Calculated properties

Formula & Symmetry & System & Method & Volume [Å³ per atom] & measured \\
\hline
V₃C₂N & No. 71 & (001) biaxial strain, ε = +1.5% & HSE06 & 9 & - \\
SrAuP & No. 63 & - & PBEsol & 22 & - \\
SrCaSn₂S₄ & No. 10 & - & optB86b-vdW & 25 & - \\
Hf₈TeSeS₂ & No. 44 & - & PBEsol & 20 & - \\
Cs3H2Br & P-3m1 & - & r2SCAN+rVV10 & 36 & - \\
BaSbO₃ & No. 146 & - & r2SCAN+D4 & 17 & - \\
WPt & No. 51 & - & HISS+SOC & 15 & - \\
NaPrSe2 & R-3m & - & PBEsol & 26 & - \\
SnSi₅As₈ & No. 6 & - & r2SCAN & 24 & - \\
V₂Nb₂CN₃ & No. 99 & - & PBEsol & 10 & - \\
CsKRbBiF₆ & No. 146 & - & r2SCAN+D3(BJ)-ATM & 21 & - \\
TiV₃C₄ & No. 25 & - & GFN1-xTB (tight binding) & 11 & - \\
CuCdGaSe₃ & No. 8 & - & LDA & 23 & - \\
LuAl & Pm-3m & - & r2SCAN+SOC & 21 & - \\
Zr2RuVN4 & P3m1 & - & TPSS & 11 & - \\
NiCo₃ & No. 47 & - & MACE-MPA-0 (machine-learned potential) & 11 & - \\
MgCd2S3 & P-3m1 & -1.5% biaxial strain in the (0001) plane & LDA & 18 & - \\
Au2CuSbSe4 & I-42m & - & PBEsol & 25 & - \\
Lu2C3N6 & R-3c & - & PBEsol & 15 & volume = 15.13 Å³/atom (293 K, diffraction) \\
AuAg₂Sn & No. 119 & - & LDA & 18 & - \\
TaTiW2 & Fm-3m & - & LAK & 17 & - \\
Sr₂Pb₄Sb₃As & No. 8 & - & PBEsol & 33 & - \\
PoSe2 & P-1 & - & r2SCAN+D3(BJ) & 29 & - \\
LiPbBi & No. 129 & - & r2SCAN & 27 & - \\
Ti₆ZnSn & No. 200 & - & r2SCAN & 17 & - \\
Cd2ZrO4 & Pbam & - & PBEsol & 13 & - \\
Ge₃S₂Se₄ & No. 164 & - & r2SCAN+D3(BJ) & 22 & - \\
Ta₃WCo₂ & No. 42 & - & PBEsol & 15 & - \\
Au₆SnSb & No. 225 & - & PET-OMat-S (machine-learned potential) & 20 & - \\
Li₂MgSnSe₄ & No. 82 & - & r2SCAN+rVV10 & 25 & - \\
CaAgSeBr & No. 166 & - & r2SCAN+rVV10 & 26 & - \\
Nb₂CN & No. 59 & - & PBEsol & 11 & - \\